hexagonal Al$_{5}$C$_{3}$N in P6$_{3}$/mmc, hexagonal, -2% strain applied along the [0001] axis
functional: DFT-PBEsol
remark: without LO-TO splitting
ω$_{max}$(Γ): 874 1/cm
observed: unstrained Al5C3N (P63mc): highest zone-centre phonon = 855 cm⁻¹ (powder, Raman backscattering)

GeSi3 in C2/m, at 4 GPa
functional: DFT (LDA)
remark: without LO-TO splitting
ω$_{max}$(Γ): 533 1/cm
observed: Si0.75Ge0.25 (diamond-type random alloy, Fd-3m): highest zone-centre phonon = 502 cm⁻¹ (film, 300 K, Raman scattering)

Ti2NbVN4 in C2/m
functional: MACE-MPA-0 (machine-learned potential)
remark: without LO-TO splitting
ω$_{max}$(Γ): 567 1/cm

LiBiSe3 in R-3c
functional: DFT-PBE
remark: without LO-TO splitting
ω$_{max}$(Γ): 386 1/cm

orthorhombic indium gallium nitride InGaN$_{2}$ in Pmc2$_{1}$, orthorhombic, +0.75% strain applied along the [010] axis
functional: PET-MAD-S 1.6 (machine-learned potential)
remark: without LO-TO splitting
ω$_{max}$(Γ): 656 1/cm

CdI2-type hafnium diselenide
functional: PET-OMAD-S+D3(BJ) (machine-learned potential)
remark: without LO-TO splitting
ω$_{max}$(Γ): 224 1/cm

PtCu2Al in Cmmm
functional: EAM (force field)
remark: doubtful: it relaxed to a cell whose proportions differ from the given one's by over 8%; without LO-TO splitting
ω$_{max}$(Γ): 313 1/cm

GeSSe, two-dimensional (2D) nanosheet, both in-plane lattice constants changed by -3%
functional: DFT (LDA)
remark: without LO-TO splitting
ω$_{max}$(Γ): 385 1/cm

cubic PbTiO3 in Pm-3m
functional: DFT-PBEsol
remark: without LO-TO splitting
ω$_{max}$(Γ): 485 1/cm
observed: PbTiO3 (tetragonal, P4mm): highest zone-centre phonon = 794 cm⁻¹ (single crystal, A1(LO3) mode, Raman)

L10 NiFe in P4/mmm, +1.5% biaxial strain in the (100) plane
functional: EAM (force field)
remark: without LO-TO splitting
ω$_{max}$(Γ): 280 1/cm

beta-magnesium arsenide, -2% equibiaxial strain in (10-10)
functional: DFT-PBEsol
remark: without LO-TO splitting
ω$_{max}$(Γ): 292 1/cm

tetragonal calcium bismuth tantalum oxide Ca$_{2}$BiTaO$_{6}$ in I4/m, tetragonal
functional: SevenNet-l3i5 (machine-learned potential)
remark: without LO-TO splitting
ω$_{max}$(Γ): 775 1/cm

TiTe2, sheet
functional: DFT-PBEsol
remark: without LO-TO splitting
ω$_{max}$(Γ): 278 1/cm

hcp Au in P63/mmc
functional: DFT-PBE
remark: without LO-TO splitting
ω$_{max}$(Γ): 134 1/cm

tungsten molybdenum telluride WMoTe$_{4}$, two-dimensional (2D) nanosheet, both in-plane lattice constants changed by +2.4%
functional: DFT-PBE
remark: without LO-TO splitting
ω$_{max}$(Γ): 266 1/cm

rhombohedral Pb$_{2}$SeTe in R-3m, rhombohedral, +0.5% equibiaxial strain in (0001)
functional: DFT-r2SCAN
remark: without LO-TO splitting
ω$_{max}$(Γ): 123 1/cm

fergusonite lutetium tantalate in C2/c, monoclinic
functional: PET-OMat-S (machine-learned potential)
remark: without LO-TO splitting
ω$_{max}$(Γ): 800 1/cm

trigonal tin germanide SnGe$_{3}$ in P-3m1, trigonal, ε$_{biax}$ = +1.6% in the (0001) plane, all other strains zero
functional: DFT (LDA)
remark: without LO-TO splitting
ω$_{max}$(Γ): 270 1/cm

tausonite (STO), +2% strain applied along the [001] axis
functional: DFT-PBE
remark: without LO-TO splitting
ω$_{max}$(Γ): 510 1/cm
observed: unstrained SrTiO3 (cubic perovskite, Pm-3m): highest zone-centre phonon = 544 cm⁻¹ (single crystal, 300 K, infrared ellipsometry)

trigonal tin zinc selenide Sn$_{2}$ZnSe$_{3}$ in P-3m1, trigonal
functional: PET-OMAD-S (machine-learned potential)
remark: without LO-TO splitting
ω$_{max}$(Γ): 167 1/cm

NiHg4 in Im-3m, at 1.5 GPa
functional: DFT-r2SCAN
remark: without LO-TO splitting
ω$_{max}$(Γ): 220 1/cm

orthorhombic intermetallic TiW in Cmmm, orthorhombic, +1.2% shear deformation between [010] and [100]
functional: DFT-PBE
remark: without LO-TO splitting
ω$_{max}$(Γ): 229 1/cm

rhombohedral potassium bismuth telluride KBiTe$_{2}$ in R-3m, rhombohedral
functional: DFT-r2SCAN
remark: without LO-TO splitting
ω$_{max}$(Γ): 130 1/cm

rhombohedral K$_{2}$ClI in R-3m, rhombohedral
functional: MACE-MPA-0 (machine-learned potential)
remark: without LO-TO splitting
ω$_{max}$(Γ): 129 1/cm